Simulation summary

Mn2NiO12P3 (C2) by HSE06 → electronic permittivity 3.82, refractive index 1.95, birefringence 0.046, reflectance below the gap 0.104, electronic polarisability 24.1 Å³ per formula unit
Ca2AgF6 (calcium silver fluoride) (P-1) by r2SCAN and HSE06 → electronic permittivity 2.47, ionic permittivity 4.84, refractive index 1.57, birefringence 0.183, reflectance below the gap 0.049, electronic polarisability 9.61 Å³ per formula unit
BaSrZnS3 (barium strontium zinc sulfide) (Pnma) by HSE06 → electronic permittivity 4.80, refractive index 2.19, birefringence 0.012, reflectance below the gap 0.139, electronic polarisability 19.9 Å³ per formula unit
AgO7SbSe2 (Cmcm) by r2SCAN and r2SCAN+rVV10 (remark: has imaginary modes) → electronic permittivity 4.03, ionic permittivity 6.76, refractive index 2.01, birefringence 0.178, reflectance below the gap 0.112, electronic polarisability 17.9 Å³ per formula unit
NZP (NaZr2(PO4)3) (R-3c) by r2SCAN → electronic permittivity 2.84, ionic permittivity 6.43, refractive index 1.68, birefringence 0.003, reflectance below the gap 0.065, electronic polarisability 23.3 Å³ per formula unit
Mg2TaN3 (magnesium tantalum nitride) (Cmc21) by HSE06 → electronic permittivity 4.73, refractive index 2.18, birefringence 0.073, reflectance below the gap 0.137, electronic polarisability 10.5 Å³ per formula unit
Ti2SnO6 (titanium tin oxide) (P-31m) by HSE06 → electronic permittivity 5.12, refractive index 2.26, birefringence 0.227, reflectance below the gap 0.150, electronic polarisability 13.4 Å³ per formula unit
TlTeF5 (Pnma) by r2SCAN and r2SCAN+rVV10 → electronic permittivity 2.79, ionic permittivity 7.16, refractive index 1.67, birefringence 0.067, reflectance below the gap 0.063, electronic polarisability 10.4 Å³ per formula unit
BGeLiO4 (I-4) by HSE06 → electronic permittivity 2.79, refractive index 1.67, birefringence 0.006, reflectance below the gap 0.063, electronic polarisability 6.24 Å³ per formula unit; vs experiment: refractive index 1.6914 (at 589 nm, greatest principal value)
iridium sesquisulfide (Ir2S3) (Pbcn) by r2SCAN → electronic permittivity 16.4, ionic permittivity 1.12, refractive index 4.05, birefringence 0.247, reflectance below the gap 0.365, electronic polarisability 15.8 Å³ per formula unit
Ag2CuMgF6 (silver copper magnesium fluoride) (P21/c) by HSE06 → electronic permittivity 2.58, refractive index 1.61, birefringence 0.020, reflectance below the gap 0.054, electronic polarisability 9.99 Å³ per formula unit
MgV4O10 (magnesium vanadium oxide) (Amm2) by HSE06 → electronic permittivity 3.61, refractive index 1.90, birefringence 0.270, reflectance below the gap 0.097, electronic polarisability 22.5 Å³ per formula unit
Na2PdP2O7 (C2/c) by r2SCAN → electronic permittivity 2.85, ionic permittivity 2.46, refractive index 1.69, birefringence 0.039, reflectance below the gap 0.066, electronic polarisability 14.1 Å³ per formula unit
BaAg2ZrF8 (barium silver zirconium fluoride) (P2/m) by r2SCAN (remark: has imaginary modes) → electronic permittivity 2.54, refractive index 1.59, birefringence 0.033, reflectance below the gap 0.052, electronic polarisability 15.7 Å³ per formula unit, highest polar longitudinal frequency 565 cm-1
cesium sodium hexacyanocobaltate(III) (Cs2NaCo(CN)6) (P21/c) by r2SCAN → electronic permittivity 2.47, ionic permittivity 3.06, refractive index 1.57, birefringence 0.008, reflectance below the gap 0.050, electronic polarisability 24.3 Å³ per formula unit
Ag3S2SbSe2 (C2) by r2SCAN and r2SCAN+rVV10 → electronic permittivity 9.78, ionic permittivity 2.96, refractive index 3.13, birefringence 0.370, reflectance below the gap 0.266, electronic polarisability 34.6 Å³ per formula unit
Li2EuGeS4 (I-42m) by HSE06 → electronic permittivity 4.82, refractive index 2.19, birefringence 0.006, reflectance below the gap 0.140, electronic polarisability 22.0 Å³ per formula unit
α-samarium metaborate by HSE06 → electronic permittivity 3.05, refractive index 1.75, birefringence 0.090, reflectance below the gap 0.074, electronic polarisability 9.58 Å³ per formula unit
B1 silver(I) chloride by r2SCAN → electronic permittivity 4.52, ionic permittivity 6.44, refractive index 2.13, birefringence 0.000, reflectance below the gap 0.130, electronic polarisability 5.50 Å³ per formula unit; vs experiment: electronic permittivity 4 (NaCl type, infrared reflectivity oscillator fit), refractive index 2.0105 (at 1500 nm, 297 K)
Zn2InCr3S8 (R-3m) by HSE06 → electronic permittivity 7.13, refractive index 2.67, birefringence 0.073, reflectance below the gap 0.207, electronic polarisability 42.2 Å³ per formula unit
GaOPSe3 (P1) by HSE06 → electronic permittivity 5.03, refractive index 2.24, birefringence 0.315, reflectance below the gap 0.147, electronic polarisability 20.0 Å³ per formula unit
BaCuO2(O2) (P-1) by r2SCAN and HSE06 → electronic permittivity 4.09, ionic permittivity 5.03, refractive index 2.02, birefringence 0.587, reflectance below the gap 0.114, electronic polarisability 10.9 Å³ per formula unit
AgAsS3Zn (Cc) by HSE06 → electronic permittivity 6.78, refractive index 2.60, birefringence 0.225, reflectance below the gap 0.198, electronic polarisability 19.8 Å³ per formula unit
Cs2MnO7P2 (Pnma) by HSE06 → electronic permittivity 2.43, refractive index 1.56, birefringence 0.015, reflectance below the gap 0.048, electronic polarisability 16.9 Å³ per formula unit
Sr2BiScO6 (R-3) by r2SCAN (remark: has imaginary modes) → electronic permittivity 4.39, refractive index 2.09, birefringence 0.023, reflectance below the gap 0.125, electronic polarisability 17.5 Å³ per formula unit, highest polar longitudinal frequency 695 cm-1
Ca2LaO6Sb (P21/c) by HSE06 → electronic permittivity 3.61, refractive index 1.90, birefringence 0.040, reflectance below the gap 0.096, electronic polarisability 15.6 Å³ per formula unit
α-nickel molybdate by HSE06 → electronic permittivity 4.37, refractive index 2.09, birefringence 0.093, reflectance below the gap 0.124, electronic polarisability 9.32 Å³ per formula unit
Dy3GaO6 (dysprosium gallium oxide) (Cmc21) by HSE06 → electronic permittivity 3.70, refractive index 1.92, birefringence 0.035, reflectance below the gap 0.100, electronic polarisability 14.9 Å³ per formula unit
Ba4FeTi2O10 (barium iron titanium oxide) (Cmce) by HSE06 → electronic permittivity 4.35, refractive index 2.09, birefringence 0.074, reflectance below the gap 0.124, electronic polarisability 31.3 Å³ per formula unit
AsLiO4Rb2 (Cmc21) by r2SCAN → electronic permittivity 2.56, ionic permittivity 4.61, refractive index 1.60, birefringence 0.007, reflectance below the gap 0.053, electronic polarisability 10.9 Å³ per formula unit
Y4MgV3O12 (yttrium magnesium vanadium oxide) (P-1) by r2SCAN+U and HSE06 → electronic permittivity 4.55, ionic permittivity 15.9, refractive index 2.13, birefringence 0.065, reflectance below the gap 0.131, electronic polarisability 28.9 Å³ per formula unit
BiF7Ge (P21) by r2SCAN → electronic permittivity 2.54, ionic permittivity 8.68, refractive index 1.59, birefringence 0.016, reflectance below the gap 0.052, electronic polarisability 10.2 Å³ per formula unit